Compound	Symmetry	Case	Functional	Remark	Result	experiment
LiBePS4	I-4	-	PBE0	-	calculated band gap 4.59 eV	-
rock-salt AgI	-	-	PBE+D3(BJ)	-	heat of formation -0.45 eV/atom	AgI (iodargyrite, P63mc): formation enthalpy -14.91 kcal/mol (298 K)
Heusler MgNi2Sb	-	-	DFT-PBEsol	-	D_calc 7.720 g cm⁻³; mean nearest-neighbour distance 2.640 Å; cell parameter a 6.097 Å; average of the 8 shortest interatomic distances from the Sb site 2.640 Å	a = 6.06 Å (Cu2AlMn type (L21))
Pt	-	at 1.5 GPa	DFT-r2SCAN	-	volume per atom 15.2 Å^3/atom	Pt (Fm-3m) at ambient pressure: volume 15.09 Å³/atom (diffraction)
Co2ZrSi2	I4/mmm	-	PET-OMAD-S (machine-learned potential)	-	C44 113.8 GPa; Poisson's ratio (Voigt–Reuss–Hill average) 0.255; longitudinal wave speed c_L in a polycrystal 6.955 km s⁻¹; transverse sound velocity v_t of the polycrystalline aggregate 3.990 km s⁻¹; θ_D from elastic constants 559.1 K	-
B1 CaSe	-	at 6 GPa	revPBE+D3(BJ)	-	volume per atom 23.0 Å^3/atom	-
B2 AlRu	-	-	DFT-PBEsol	-	electron-phonon coupling parameter 0.369; conduction-electron mean free path at 300 K 8.809 nm	-
wurtzite BP	-	at 3 GPa	vdW-DF-cx	without LO-TO splitting	highest Γ-point phonon frequency 825 cm-1	BP (zinc blende, F-43m) at ambient pressure: highest zone-centre phonon 794 cm⁻¹ (300 K, Raman scattering)
B3N2P	Imm2	-	DFT-PBEsol	doubtful	m_h* (harmonic average over directions) 0.321 m_0	-
ordered Al0.75In0.25P	P-43m	-	DFT-PBEsol	-	G_Hill 41.67 GPa; isotropic Young's modulus in the Voigt–Reuss–Hill (VRH) scheme 106.9 GPa; highest Gamma-point phonon wavenumber of the calculated cell 424.1 cm-1; ΔH_mix relative to InP (F-43m) and AlP (F-43m) 8.925 meV per atom; Poisson's ratio (Voigt–Reuss–Hill average) 0.282; Vickers hardness (empirical model) 6.292 GPa	-
ordered Hf0.75Ti0.25N	Pm-3m	-	DFT-PBE	-	DOS near E_F (about ±0.2 eV) 0.364 states/eV per atom	-
CuTaW2	P4mm	-	DFT-PBE	-	volume per atom 15.6 Å^3/atom	-
Rh	-	-	DFT-PBE	-	volume per atom 14.1 Å^3/atom	volume 13.75 Å³/atom (diffraction)
half-Heusler LiZnP	-	at 4 GPa	DFT-PBEsol	-	softest optical mode frequency at q = 0 (negative if unstable) 259.3 cm-1; directionally averaged lattice thermal conductivity κ_L at 300 K 15.83 W m⁻¹ K⁻¹; isotropic average of the lattice thermal conductivity tensor at 300 K in the absence of isotopic disorder 16.30 W m⁻¹ K⁻¹	-
RuNbN2	P-3m1	on the lattice of TaNbN2	DFT-PBEsol	-	mean nearest-neighbour distance 2.110 Å; average of the 6 shortest interatomic distances from the Ru site 2.230 Å	-
Mg3InC	Pm-3m	-	DFT-r2SCAN	-	Poisson's ratio (Voigt–Reuss–Hill average) 0.235; longitudinal wave speed c_L in a polycrystal 5.786 km s⁻¹; transverse sound velocity v_t of the polycrystalline aggregate 3.404 km s⁻¹; θ_D from elastic constants 430.1 K	-